First-principles data

PET-OMAD-S (machine-learned potential) gives YAlO3 in R32 a bulk modulus B of 183 GPa. In the lab, YAlO3 (Pnma) shows a bulk modulus of 192 GPa (isothermal equation of state from diffraction to 8.8 GPa).
PET-MAD-S 1.6 (machine-learned potential) gives La2AgIn3 in P3m1 a bulk modulus B of 61 GPa.
PET-OMat-S (machine-learned potential) gives YLa in P-6m2 a bulk modulus B of 30 GPa.
PET-OMat-S (machine-learned potential) gives PtNi2Ga3 in P4/mmm a bulk modulus B of 151 GPa.
PET-OMat-S (machine-learned potential) gives CdHgBe2Te4 in P3m1 a bulk modulus B of 41 GPa.
DFT-PBEsol gives Pb2CdSeS2 in C2/c (remark: doubtful: it relaxed to a cell whose proportions differ from the given one's by over 8%) a bulk modulus B of 61 GPa.
DFT-PBEsol predicts that CoPtW2P4 in P-3m1 has a bulk modulus B of 234 GPa.
SevenNet-l3i5 (machine-learned potential) predicts that In3SnGe2Sb3 in R3 has a bulk modulus B of 33 GPa.